When MgTiSi2O7 (space group C2) is calculated with r2SCAN (remark: doubtful), the electron effective mass is 5.26 mₑ. We ran revTPSS on Cd3AsCl3 (space group Pm) (remark: doubtful: it includes the strain energy of another functional's geometry) and found that its ΔH_f is -0.7 eV atom⁻¹. We ran HSE06 on GdPt3Ge (space group P4mm) (at the lattice parameters of ScPt3Ge) and found that its transverse elastic wave velocity in the polycrystal is 2.138 km/s and its Debye temperature (elastic) is 271.3 K. We ran SOGGA on Hg3Zn5S5Se3 (space group P3m1) ((0001) in-plane biaxial strain of +1%, no out-of-plane cell relaxation) and found that its elastic strain energy is 1.735 meV atom⁻¹ and its average of the two in-plane principal stresses (tension taken as positive) is 1.369 GPa. We ran PBEsol on LiYbTe2 (space group P4/mmm) and found that its N(E) within ~0.4 eV of E_F is 0.260 states/eV per atom and its energy difference ΔE with respect to the R-3m ordered configuration is 90.85 meV atom⁻¹. When Cd4SnSiO8 (space group P2/m) (at 1.5 GPa) is calculated with optB88-vdW (remark: doubtful), the orientationally averaged effective hole mass (harmonic average) is 4.767 mₑ. We ran EAM (force field) on FePd2Co2Pt4 (space group Cm) and found that its bulk modulus B_0 is 253 GPa. We ran WC on Li2HCl (space group R-3m) (+3% biaxial strain in the (0001) plane, other dimensions held) (remark: without LO-TO splitting) and found that its highest optical phonon frequency at Γ is 721 cm^-1. We ran PET-OMat-S (machine-learned potential) on Y3RuSn3Ge2 (space group P-62m) (+1.5% uniaxial strain along [1-100]) and found that its atomic volume is 23 Å³ per atom. We ran r2SCAN on Li2BeSn (space group F-43m) (remark: without LO-TO splitting) and found that its highest optical phonon frequency at Γ is 386 cm^-1. When Sr3NbN3 (space group Cmcm) (at the lattice parameters of Ca3NbN3) is calculated with TASK (remark: doubtful), the orientationally averaged effective hole mass (harmonic average) is 1.787 mₑ. When Ni8N (space group Fm-3m) is calculated with PBEsol, the N(E) within ~0.2 eV of E_F is 1.393 states/eV per atom, the spin polarization near the Fermi level is -41.16 %, the Hill-averaged shear modulus G_H is 74.17 GPa, the VRH-averaged elastic modulus E is 200.7 GPa, the single-crystal elastic constant C11 is 304.0 GPa and the single-crystal elastic constant C12 is 188.8 GPa. We ran MEAM (force field) on WNi7 (space group Fm-3m) (+2.4% axial strain in the [111] direction) and found that its atomic volume is 12 Å³ per atom. When Ba2RuBiO6 (space group Fm-3m) is calculated with r2SCAN (remark: not the ground state), the orientationally averaged effective hole mass (harmonic average) is 0.219 mₑ and the largest atomic spin magnetic moment is 2.112 μB. As measured, C10H9ClN2O (P-1) has a volume of 10.47 Å³/atom (294 K, diffraction). We ran HSE06+D3 on C10H9ClN2O (space group P-1) and found that its atomic volume is 10 Å³ per atom. We ran PET-OMat-S (machine-learned potential) on Au4Cu2Li3 (space group C2/m) and found that its ΔH_f is -0.4 eV atom⁻¹. We ran LDA on Mg2LaSmCu4 (space group P-6m2) and found that its magnetic moment is 0.7 Bohr magnetons per atom. We ran r2SCAN on Ti4Mn3Ru (space group Pmmm) (-1.6% biaxial strain in the (001) plane) (remark: doubtful) and found that its magnetic moment is 0.3 Bohr magnetons per atom. We ran PBEsol+DMFT on Ni2CuSn (space group P4/mmm) and found that its calculated bandgap energy is 0.0 eV. We ran rVV10 on C4H12Ag2N4O8Pt (space group P21/c) (at 1.5 GPa) and found that its electron effective mass is 1.73 mₑ. When ordered Pd4Te0.5Se0.5 (space group C2) ((001)-plane biaxial strain: +2%) is calculated with r²SCAN+rVV10, the N(E) within ~0.2 eV of E_F is 0.622 states/eV per atom. We ran PET-OMat-S (machine-learned potential) on Al4ZrTi2O12 (space group R-3) (+3% axial strain in the [11-20] direction) and found that its atomic volume is 10 Å³ per atom. When CuSn4 (space group P3121) is calculated with HSE06, the N(E) within ~0.4 eV of E_F is 0.411 states/eV per atom. In experiments on Cu3Sn (Cmcm), the volume is 14.29 Å³/atom (293 K, diffraction). We ran mBEEF on Cu3Sn (space group I4/mmm) and found that its atomic volume is 14 Å³ per atom.